Simulation summary

[r²SCAN+U] CrTiTaO6 (space group P42nm): largest atomic moment = 2.42 μB, magnetisation = 0.00 T, lead of parallel spins over the best other order = -3 meV per magnetic atom
[r2SCAN] Sc₂Os₃Si(0001) surface (space group P6₃/mmc): surface energy = 1.89 J/m2
[r2SCAN] LaAl₃C₃ (space group P6₃/mmc): magnetic moment = 0.00 μB/atom
[r2SCAN] KNa₂PO₄ (space group Pna2₁): hydrostatic piezoelectric coefficient = 1.9 pC/N, least principal strain coefficient in a field along the polar axis = -6.0 pC/N, largest piezoelectric shear coefficient = 42.4 pC/N, largest coupling of a shear thickness vibration = 17.6 %
[r2SCAN] MnFeN₂ (space group P4̄m2): volume = 10.8 Å³/atom
[perturbation theory (r²SCAN)] BaTe₃ (barium tritelluride) (space group P4̄2₁m), temperature: 600, bands: hse06, carriers: holes, doping: 19: electronic permittivity, as AMSET was given it = 11.3
[ensemble Monte Carlo (on r²SCAN's valleys corrected by HSE06)] HgZnS2 (space group R3m), bands: hse06, direction: fastest, kelvin: 300, field: 100, length: 50: mean velocity of electrons over their first 50 nm at 100 kV/cm = 3.03 10⁷ cm/s, electron mobility along the field by Monte Carlo = 640 cm²/(V s)
[r²SCAN+U] ordered Hf₀.₅Ti₀.₅O₂ (space group Cmmm): formation energy = -3.55 eV/atom [measured: HfTiO4 (orthorhombic alpha-PbO2 type, disordered, Pbcn): formation enthalpy = -2034 kJ/mol (powder, 298 K, oxide-melt solution calorimetry with tabulated oxide enthalpies)]